Simulation summary

formula  space group  case  theory  result  experiment
V2Co  I4/mcm  -  DFT (PBEsol)  lowest optical phonon at the zone centre (negative if imaginary) 163.4 cm⁻¹  -
Mg3Zn3S2Se4  Cm  lattice parameters set to Cd3Zn3S2Se4 values  DFT (r2SCAN)  lowest optical phonon at the zone centre (negative if imaginary) 57.19 cm⁻¹; mean electronic relative permittivity 4.989; long-wavelength refractive index (mean over directions) 2.234  -
SnZnSe2  R3m  pressurized to 1 GPa  DFT-LDA  lowest optical phonon at the zone centre (negative if imaginary) 39.08 cm⁻¹  -
MgCd3SeTe3  R3m  -  SevenNet-0 (machine-learned potential)  lowest optical phonon at the zone centre (negative if imaginary) 24.68 cm⁻¹  -
α-ZnP2  P43212  -  DFT (PBEsol)  lowest optical phonon at the zone centre (negative if imaginary) 57.56 cm⁻¹; mean electronic relative permittivity 10.31; long-wavelength refractive index (mean over directions) 3.211  refractive index 3.115 (single crystal, at 632.8 nm, along c, 293 K)
KMg4SbBi2  P4/mmm  -  DFT (r2SCAN)  lowest optical phonon at the zone centre (negative if imaginary) 42.85 cm⁻¹  -
CuInSn  P21/m  -  MACE-MPA-0 (machine-learned potential)  lowest optical phonon at the zone centre (negative if imaginary) 46.26 cm⁻¹  -
Sc2ZnSnO6  R3  uniaxial strain ε = -2% along [0001]  DFT (r2SCAN)  lowest optical phonon at the zone centre (negative if imaginary) 123.4 cm⁻¹; mean electronic relative permittivity 4.301; long-wavelength refractive index (mean over directions) 2.074; birefringence (extraordinary less ordinary index) -0.073  -